{"formula": "Cu3GeO4", "sg": "Pmn2_1, no. 31", "xc": "r²SCAN+U", "number of 2p electrons per oxygen atom in filled states": 5.1, "DOS-weighted average of E − E_F over occupied O 2p states [eV]": -4.89}
{"formula": "VPdB", "sg": "Cmcm, no. 63", "xc": "r2SCAN meta-GGA", "worst-axis ρ_0λ [×10⁻¹⁶ Ω m²]": 26.6}
{"formula": "A-site-ordered perovskite ErCu3Fe4O12", "xc": "r²SCAN+U", "largest sphere-integrated spin magnetic moment (4f moments omitted) [μ_B]": 3.89}
{"formula": "CaAg2", "sg": "Fd-3m", "xc": "r2SCAN meta-GGA", "formation enthalpy [eV/atom]": -0.25, "experimental value": "CaAg2 (KHg2 type, Imma): formation enthalpy = -72.31 kJ/mol (solution calorimetry)"}